Simulation summary

| formula | symmetry | case | measured | functional | V/N [Å³ per atom] |
|---|---|---|---|---|---|
| AgGa2AsSe2 | I-4m2 | - | - | BEEF-vdW | 25.8 |
| FeRh3Al2 | P4/mmm | -3% uniaxial strain along [100] | - | SevenNet-l3i5 (machine-learned potential) | 13.2 |
| WPd2 | Immm | under biaxial strain of +1% in the (001) plane | - | HSEsol | 14.6 |
| HgZnSSe | R3m | under biaxial strain of -1% in the (0001) plane | - | Stillinger-Weber (force field) | 23.6 |
| Ba4Pt | Pm-3m | - | - | r2SCAN | 51.8 |
| InGaSb2O8 | P-1 | - | - | LDA | 11.6 |
| Cs2TeO4 | I4/mmm | - | - | SCAN+rVV10 | 17.8 |
| SbNS2Cl6 | Immm | at 1.5 GPa | SbNS2Cl6 (Immm) at ambient pressure: volume = 26.22 Å³/atom (diffraction) | HSE06+D3 | 24.4 |
| C2HgN2S2 | P21/c | - | C2HgN2S2 (C2/m): volume = 20.12 Å³/atom (diffraction) | r²SCAN+D3(BJ) | 19.2 |
| Zr2Ti2GeSi | P4mm | - | - | PBEsol | 17.4 |
| W3As4 | I4/mmm | - | - | TM | 15.7 |
| CdZn2Te3 | Cc | - | - | PBEsol | 29.8 |
| Ba4AgZn | P4/mmm | - | - | PET-OMat-S (machine-learned potential) | 44.2 |
| CaSn2 | P21/m | - | - | r²SCAN+SOC | 27.8 |
| Sr2BaCd | P4mm | - | - | r2SCAN | 46.9 |
| In2Al5P3As4 | R3m | - | - | HSE06 | 23.3 |
| Ag2TaAsO6 | P-1 | - | - | r2SCAN | 14.4 |
| Al5N3P2 | R-3m | - | - | r2SCAN | 10.9 |
| 1T-HfSe2 | P-3m1 | -3.6% biaxial strain in the (0001) plane | - | rVV10 | 24.4 |
| MgCd2ZnTe4 | R3m | - | - | r2SCAN | 33.2 |
| MgAgSb | P63mc | - | MgAgSb (I-4c2): volume = 22.27 Å³/atom (diffraction) | r2SCAN | 22.6 |
| CsNaCdS2 | I-4m2 | - | - | LDA | 25.5 |
| NbPt2 | Immm | +2% uniaxial deformation along [010] | unstrained NbPt2 (Immm): volume = 15.60 Å³/atom (diffraction) | r²SCAN+SOC | 15.9 |
| K2In2Si3GeO12 | P1 | - | - | HSE06 | 12.7 |